DFT results

We ran DFT (PBEsol) on trigonal TiTaNbN3 (space group P3m1) (at 9 GPa) and found that its volume is 10 Å³/atom. We ran MACE-MPA-0 (machine-learned potential) on hexagonal ordered CuAl0.5Ga0.5O2 (space group P-6m2) and found that its volume is 11 Å³/atom. When Co2Ni2GeSi (space group P4mm) is calculated with DFT (PBEsol), the volume is 11 Å³/atom. When Rh5Co (space group Cmmm) is calculated with SevenNet-0 (machine-learned potential), the volume is 14 Å³/atom. We ran DFT (PBEsol) on rhombohedral barium bismuthate (-2% uniaxial strain along [0001]) and found that its volume is 16 Å³/atom. Experimentally, unstrained BaBiO3 (R-3) has a volume of 16.58 Å³/atom (diffraction). When monoclinic C7H5P (space group Pc) (at 1.5 GPa) is calculated with r²SCAN+D3(BJ), the volume is 11 Å³/atom. We ran r2SCAN meta-GGA on triclinic Y3CuO6 (space group P-1) and found that its volume is 13 Å³/atom. When trigonal ordered Cd0.375Zn0.625S0.5Se0.5 (space group P3m1) is calculated with PET-OMAD-S (machine-learned potential), the volume is 23 Å³/atom. When tetragonal V3Ta5 (space group P4/mmm) is calculated with DFT (PBEsol), the volume is 16 Å³/atom. When rhombohedral Ti3MoN4 (space group R-3m) (+3% biaxial strain in the (0001) plane) is calculated with DFT (PBEsol), the volume is 10 Å³/atom. When rock-salt tantalum monocarbide (+1.6% biaxial strain in the (001) plane) is calculated with MACE-MPA-0 (machine-learned potential), the volume is 11 Å³/atom. Measurements on unstrained TaC (Fm-3m) find a volume of 11.04 Å³/atom (diffraction). When cubic MnCo7 (space group Fm-3m) is calculated with r2SCAN meta-GGA (remark: doubtful), the volume is 11 Å³/atom. We ran DFT (PBEsol) on tetragonal K2ZnCl2Br2 (space group I4/mmm) and found that its volume is 28 Å³/atom. We ran HSE06 hybrid DFT on monoclinic NaCP (space group Cm) (at 0.5 GPa) and found that its volume is 22 Å³/atom. When orthorhombic BaAg2SiO3Se (space group Cmm2) is calculated with r2SCAN meta-GGA, the volume is 18 Å³/atom. We ran DFT (PBEsol) on monoclinic Pt3Ag7 (space group C2/m) (+1.5% biaxial strain in the (001) plane) and found that its volume is 16 Å³/atom.